DFT results

When CrP (chromium phosphide) (space group P6₃/mmc, No. 194) is calculated with r2SCAN, the average volume per atom is 12.2 Å3/atom. As measured, CrP (Pnma) has a volume of 12.47 Å³/atom (diffraction). We ran HSEsol on PdCuTe₄ (space group P2/m, No. 10) and found that its calculated electronic band gap is 0.00 eV. We ran HSE06 on CuAgP2N4 (space group I-4) (1 + 1 superlattice) (remark: doubtful) and found that its harmonic mean of the directional hole effective masses is 1.826 m_0. We ran PBEsol on cadmium silicon phosphide chalcopyrite and found that its harmonic mean of the directional hole effective masses is 0.263 m_0. Experiment gives it a hole mass of 0.7 m_e (chalcopyrite).